First-principles data

According to PET-OMat-S (machine-learned potential), GaAlNAs in P2221 has a formation enthalpy of -0.37 eV atom⁻¹. At the DFT (r2SCAN) level, NaGaSTe in Cc shows an aggregate shear-wave velocity VS of 1.783 km s⁻¹ and a Debye temperature (elastic) of 196.5 K. At the HSE06+D3(BJ) level, Zr2SnS6 in C2/m shows a volume of 21.7 Å3/atom. According to BEEF-vdW, HSbS2 in C2/m ((010)-plane biaxial strain: +1.6%) has a computed energy band gap of 1.42 eV. At the DFT (r2SCAN) level, Nb3W2Mo in P2/m (under uniaxial strain of +1.5% in the [001] direction) shows a density of states within about 0.2 eV of the Fermi energy of 0.627 states/eV per atom, an elastic strain energy of 2.420 meV atom⁻¹ and a σ (uniaxial, tension positive) of 2.870 GPa. At the DFT (PBEsol) level, KAs4O6Br in P6/mmm shows an elastic stiffness coefficient c33 of 32.48 GPa, an elastic stiffness coefficient c44 of 2.07 GPa and a Poisson's ratio (Voigt–Reuss–Hill average) of 0.326. At the DFT (PBEsol) level, AuCuGa2O4 in P-6m2 shows a shear modulus (VRH average) of 60.60 GPa, an isotropic Young's modulus in the Voigt–Reuss–Hill (VRH) scheme of 162.7 GPa, an elastic stiffness coefficient c11 of 250.3 GPa, an elastic stiffness coefficient c12 of 95.46 GPa and an elastic stiffness coefficient c13 of 111.1 GPa. According to MACE-MPA-0 (machine-learned potential), Li2BeSnSe4 in I-4 has a formation enthalpy of -0.84 eV atom⁻¹. At the HISS level, Ta2NbSn2 in P4/mbm (remark: without LO-TO splitting) shows a top zone-centre optical mode of 265 cm⁻¹. At the optB88-vdW level, BaLa2Se3 in P-3m1 shows a density of states within about 0.2 eV of the Fermi energy of 0.476 states/eV per atom. At the r2SCAN+SOC level, WRu3Cu2 in P4/mmm (lattice fixed to that of WPt3Cu2) shows a density of states within about 0.2 eV of the Fermi energy of 1.406 states/eV per atom. At the r2SCAN+rVV10 level, CdCrF6 in R-3 shows a formation enthalpy of -2.68 eV atom⁻¹. At the hybrid DFT (HSE06) level, Pd3Cu2Ge in Cmmm (remark: without LO-TO splitting) shows a top zone-centre optical mode of 211 cm⁻¹. At the DFT (PBEsol) level, TaSn2 in I4/mcm shows a density of states within about 0.4 eV of the Fermi energy of 0.559 states/eV per atom, a Drude plasma energy ħω_p averaged over directions of 5.126 eV, a free-carrier plasma energy in the ab plane of 4.766 eV, a bare c-axis plasma frequency ωp,c of 5.778 eV, a direction-averaged ρλ of 11.73 10⁻¹⁶ Ω m² and a basal-plane ρλ of 13.41 10⁻¹⁶ Ω m². As measured, CdS (F-43m) has a volume of 24.81 Å³/atom (diffraction). At the PET-OMAD-S (machine-learned potential) level, CdS in P63mc shows a volume of 24.7 Å3/atom. At the DFT (PBEsol) level, Sr4S2BrCl3 in Cm shows a bulk modulus K of 15 GPa. At the DFT (PBEsol) level, LiAlTe2O8 in C2/m (remark: doubtful) shows a directionally averaged hole effective mass (harmonic mean) of 1.780 m0. According to PET-OMAD-S (machine-learned potential), BeAg2HfTe3Se in P1 (remark: without LO-TO splitting) has a top zone-centre optical mode of 445 cm⁻¹. At the DFT (r2SCAN) level, BaSr3Pt2I2 in Pm shows an aggregate shear-wave velocity VS of 1.495 km s⁻¹ and a Debye temperature (elastic) of 153.7 K. At the DFT-LDA level, Mo3Co in Pm-3n (remark: doubtful) shows a total magnetic moment per atom of 0.30 μB per atom. Measurements on unstrained PbTiO3 (tetragonal, P4mm) find a refractive index of 2.75 (at 589 nm). According to HSE06+BSE, tetragonal PbTiO3 (under uniaxial strain of +1.5% in the [110] direction) has a refractive index n at 589 nm with electron-hole interaction of 2.694. At the DFT (r2SCAN) level, TaCo2B2 in I4/mmm shows a volume of 9.5 Å3/atom. At the MACE-MPA-0 (machine-learned potential) level, HgCd3STe3 in P3m1 shows a lowest Γ-point phonon frequency excluding acoustic modes (imaginary reported as negative) of 21.49 cm⁻¹. At the DFT (PBEsol) level, Ag2Ga2SeTe3 in C2 shows a volume of 28.4 Å3/atom.